Calculated properties

O₃PbTi (space group #160) / DFT (PBEsol) / hole effective mass (harmonic mean over directions): 0.566 m0
MgO₂Sn, two-dimensional crystal, ε_xx = +3%, other strain components zero, x ∥ shortest lattice vector / HSEsol (remark: doubtful) / ionization potential (IP): 4.52 eV
Ge₂NbScTe₂ (space group #99) / DFT (PBEsol) / density of states within about 0.2 eV of the Fermi energy: 0.364 states/eV per atom
ordered W₀.₅Mo₀.₅N (space group #164), [11̄00] axis strained uniaxially by -4.5% / PET-OMat-S (machine-learned potential) / mean atomic volume: 9.9 Å3/atom
Tl3TaSe4 (space group I-43m) / DFT (PBE) (remark: without LO-TO splitting) / highest phonon wavenumber at q = 0 (without LO–TO splitting): 266 cm^-1
δ-MoN (space group P63mc), -1% uniaxial strain along [0001] / DFT (PBE) / mean atomic volume: 10.1 Å3/atom [experimental value: unstrained MoN (P63mc): volume 10.01 Å³/atom (diffraction)]
HfSe₈Sn₃ (space group #164), biaxial ε_∥ = -3.6%, (0001) plane / HSE06@PBE (remark: doubtful: the step to a band edge, which was taken from another method's bands, may not hold here) / calculated bandgap: 0.46 eV
BaMgMnSn₂ (space group #129) / DFT (PBE) / unit-cell edge length a: 4.828 Å / c: 23.90 Å